First-principles data

Calculations on HfTiCN (R3m) (at 7.5 GPa) with r²SCAN+rVV10 yield a density of states N(E) averaged over approximately EF ± 0.2 eV of 0.281 states/eV per atom and a ⟨vF⟩ of 7.081 10⁵ m/s.
With DFT-r2SCAN, we obtain for monoclinic AlGaIn2As2P2 (Cm, monoclinic) a volume per atom of 24.2 Å³/atom.
With PBEsol+D3(BJ), we obtain for monoclinic ZnCdMg4O6 (P2/m, monoclinic) a volume per atom of 9.9 Å³/atom.
With DFT-PBEsol, we obtain for tetragonal AuF (I4_1/amd, tetragonal) (remark: without LO-TO splitting) a highest-frequency Γ mode without LO–TO splitting of 440 cm⁻¹.
With DFT-HSE06, we obtain for orthorhombic AgCuV3 (Cmcm, orthorhombic) a calculated band-gap energy of 0.00 eV.
Calculations on tetragonal Rh6ZrSc (P4/mmm, tetragonal) with vdW-DF3-opt1 yield a density of states N(E) averaged over approximately EF ± 0.2 eV of 0.936 states/eV per atom.
Calculations on tetragonal AlBAs2 (P-4m2, tetragonal) with DFT (LDA) yield a volume per atom of 17.6 Å³/atom.
Calculations on monoclinic ZnCd3Se3Te (Pm, monoclinic) with LC-ωPBE yield a calculated band-gap energy of 6.20 eV.
Calculations on rhombohedral TiZrSb2 (R-3m, rhombohedral) with r²SCAN+SOC yield a volume per atom of 23.3 Å³/atom.
With DFT-PBEsol, we obtain for rhombohedral SnSi4 (R-3m, rhombohedral) (constrained to the GeSi4 lattice) a density of states N(E) averaged over approximately EF ± 0.2 eV of 0.106 states/eV per atom.
With DFT-PBEsol, we obtain for Sc2Zr2FeRuCo2 (I4mm) (+2.4% biaxial strain in the (001) plane, other dimensions held) (remark: without LO-TO splitting) a highest-frequency Γ mode without LO–TO splitting of 298 cm⁻¹.
Calculations on rhombohedral Ge6SiC (R3m, rhombohedral) (+1% uniaxial deformation along [0001]) with DFT-PBEsol yield a density of states N(E) averaged over approximately EF ± 0.2 eV of 0.092 states/eV per atom, an E_strained − E_unstrained of 1.068 meV per atom and a uniaxial tensile stress (negative in compression) of 1.726 GPa.
With MS1, we obtain for rhombohedral BaB2HfO6 (R-3, rhombohedral) a volume per atom of 13.1 Å³/atom. In the lab, BaB2HfO6 (R3c) shows a volume of 13.00 Å³/atom (295 K, diffraction).
Calculations on trigonal GaZn2Hf3 (P-3m1, trigonal) with PET-OMat-S (machine-learned potential) yield a lowest optical phonon frequency at Γ (imaginary shown as negative) of 64.72 cm⁻¹.
With PBEsol+DMFT, we obtain for triclinic Cr2MnSe4 (P-1, triclinic) ((001) plane strained biaxially by -3%) a maximum dynamically screened moment of a d shell in the paramagnetic state of 4.521 μ_B and a largest equal-time local magnetic moment of any d shell of 4.579 μ_B.
Calculations on Hg4ZnS4Te (Imm2) with r²SCANh yield a calculated smallest direct gap of 0.193 eV.